DFT results

Sc₂YN₃ in I4/mmm, biaxial ε∥ = -1.5%, (110) plane; GGA-PBEsol; lattice constant a 3.259 Å; unit cell dimension c 13.57 Å; density 5.087 g/cm³; mean nearest-neighbor separation 2.183 Å; d_min(N–first shell) 2.135 Å; distance from N to its farthest first-shell neighbor 2.338 Å
In2Ga2SeTe3 in Fmm2, +2.4% biaxial strain in the (001) plane; GGA-PBE; lattice constant a 6.875 Å; cell parameter along the b axis 12.25 Å; unit cell dimension c 11.89 Å; density 5.511 g/cm³; mean nearest-neighbor separation 2.797 Å; d_min(Ga–first shell) 2.472 Å
wurtzite beryllium telluride in P6₃mc, biaxial ε∥ = -1.5%, (0001) plane; GGA-PBEsol; lattice constant a 3.888 Å; unit cell dimension c 6.553 Å; density 5.287 g/cm³; mean nearest-neighbor separation 2.399 Å; d_min(Be–first shell) 2.399 Å; distance from Be to its farthest first-shell neighbor 2.430 Å; vs observed: unstrained BeTe (zincblende, F-43m): density 5.09 g/cm³ (calculated density)
Fe₇MnB₄ in Cmm2; GGA-PBEsol; lattice constant a 4.133 Å; cell parameter along the b axis 7.083 Å; unit cell dimension c 7.043 Å; density 7.879 g/cm³; mean nearest-neighbor separation 2.111 Å
Cs2Ni3P2I2 in Fmm2, -0.5% biaxial strain in the (100) plane; GGA-PBEsol; lattice constant a 6.325 Å; cell parameter along the b axis 14.86 Å; unit cell dimension c 10.82 Å; density 4.948 g/cm³; mean nearest-neighbor separation 2.586 Å; d_min(Cs–first shell) 3.598 Å
Zr₅C₂N₃ in R3̄m; GGA-PBEsol; lattice constant a 3.258 Å; unit cell dimension c 39.81 Å; density 7.109 g/cm³; mean nearest-neighbor separation 2.291 Å; d_min(C–first shell) 2.291 Å; distance from C to its farthest first-shell neighbor 2.302 Å
Ni₁₅Mn₂Sm₂ in R3̄m; GGA-PBE; lattice constant a 8.341 Å; unit cell dimension c 12.22 Å
alpha-lithium oxide; r²SCAN; lattice constant a 4.565 Å; density 2.086 g/cm³; mean nearest-neighbor separation 1.977 Å; d_min(O–first shell) 1.977 Å; distance from O to its farthest first-shell neighbor 1.977 Å; vs observed: a = 4.611 Å (anti-fluorite, 298 K), density 2.013 g/cm³ (CaF2 type)
NaAlSi in P4/nmm, +0.5% biaxial strain in the (110) plane; GGA-PBE; lattice constant a 4.136 Å; unit cell dimension c 7.385 Å; density 2.052 g/cm³; mean nearest-neighbor separation 2.761 Å; d_min(Si–first shell) 2.577 Å; distance from Si to its farthest first-shell neighbor 2.577 Å; vs observed: unstrained NaAlSi (anti-PbFCl type, tetragonal, P4/nmm): a = 4.122, c = 7.363 Å (XRD)
TaBiS₂Se₂ in Cm, -1.5% uniaxial strain parallel to [010]; PBE+D3(BJ); lattice constant a 12.28 Å; cell parameter along the b axis 3.536 Å; unit cell dimension c 6.669 Å; density 7.107 g/cm³; mean nearest-neighbor separation 2.544 Å; d_min(S–first shell) 2.333 Å
Co3NiSi4 in R3, at 12 GPa; GGA-PBE; lattice constant a 6.173 Å; unit cell dimension c 7.597 Å; density 6.910 g/cm³; mean nearest-neighbor separation 2.293 Å; d_min(Ni–first shell) 2.317 Å; distance from Ni to its farthest first-shell neighbor 2.691 Å
Ti3IrSi4 in Pm; r²SCAN; lattice constant a 4.915 Å; cell parameter along the b axis 3.759 Å; unit cell dimension c 6.223 Å; density 6.475 g/cm³; mean nearest-neighbor separation 2.476 Å; β (conventional cell) 91.66 °
NbV₂TiO₈ in Cmm2; GGA-PBE; lattice constant a 6.573 Å; cell parameter along the b axis 6.624 Å; unit cell dimension c 5.937 Å; density 4.763 g/cm³; mean nearest-neighbor separation 1.921 Å; d_min(Ti–first shell) 1.929 Å
NbTa₅N₆ in P6̄, +2.4% uniaxial strain parallel to [112̄0]; GGA-PBEsol; lattice constant a 5.185 Å; unit cell dimension c 5.774 Å; density 13.16 g/cm³; mean nearest-neighbor separation 2.082 Å; d_min(N–first shell) 2.040 Å; distance from N to its farthest first-shell neighbor 2.181 Å
ordered Cd₀.₂₅Hg₀.₂₅Zn₀.₅Se in P3m1, P3m1 ordering, 20% unlike pairs; GGA-PBEsol; lattice constant a 4.135 Å; unit cell dimension c 13.73 Å; density 6.202 g/cm³; mean nearest-neighbor separation 2.515 Å
AuScSn2O6 in Pmm2; GGA-PBEsol; lattice constant a 3.984 Å; cell parameter along the b axis 8.515 Å; unit cell dimension c 3.975 Å; density 7.086 g/cm³; mean nearest-neighbor separation 2.031 Å; d_min(Au–first shell) 2.080 Å